Computed values

Measurements on Nb3Pb (Pm-3n) find a formation enthalpy of -41.6 kJ/mol (high-temperature direct synthesis calorimetry). We ran HSEsol on A15 Nb3Pb [Pm-3n] and found that its energy of formation is -0.04 eV/atom.
In the lab, K2O (Fm-3m) shows a volume of 22.22 Å³/atom (diffraction). We ran PBE on antifluorite potassium oxide [Fm3̄m] and found that its volume is 22.7 Å³/atom.
We ran BEEF-vdW on copper iron selenide (CuFeSe₂) [P4̄2m] and found that its calculated band gap is 0.17 eV.
We ran PBE0 on CoB [Pnma] and found that its calculated least direct gap is 0.54 eV.